{"formula": "Zr4Si4Te2SeS", "sg": "I4mm", "xc": "GGA-PBEsol", "V/N [Å3/atom]": 19.3}
{"formula": "Au3Cu2", "sg": "Fmmm", "xc": "EAM (force field)", "V/N [Å3/atom]": 14.9}
{"formula": "Zn5In2TeSe7", "sg": "Cm, monoclinic", "xc": "GGA-PBEsol", "V/N [Å3/atom]": 24.9}
{"formula": "Pd3B", "sg": "P6_322, hexagonal", "xc": "GGA-PBEsol", "V/N [Å3/atom]": 13.0, "experiment": "Pd3B (Pnma): volume = 12.49 Å³/atom (diffraction)"}
{"formula": "Ba2ZrSnO6", "sg": "Fm-3m", "xc": "rigid-ion Morse (force field)", "V/N [Å3/atom]": 14.4}
{"formula": "TaRu3", "sg": "Pm-3m, cubic", "xc": "HSE", "V/N [Å3/atom]": 14.3}
{"formula": "In2HfSiO7", "sg": "Cm", "xc": "GGA-PBEsol", "V/N [Å3/atom]": 13.5}
{"formula": "Cs4Bi2O5", "sg": "Cm, monoclinic", "xc": "LAK", "V/N [Å3/atom]": 28.7}
{"formula": "Cd5HgS2Se4", "sg": "P1, triclinic", "xc": "GGA-PBEsol", "V/N [Å3/atom]": 27.2}
{"formula": "ordered Zn0.5Hg1.5V2O7", "sg": "C2, monoclinic", "xc": "r²SCAN", "V/N [Å3/atom]": 14.1}
{"formula": "In4SnTe5", "sg": "I4/mmm, tetragonal", "xc": "PET-OMAD-S (machine-learned potential)", "V/N [Å3/atom]": 29.4}
{"formula": "La4PSe3", "sg": "I4/mmm, tetragonal", "xc": "r²SCAN", "V/N [Å3/atom]": 28.3}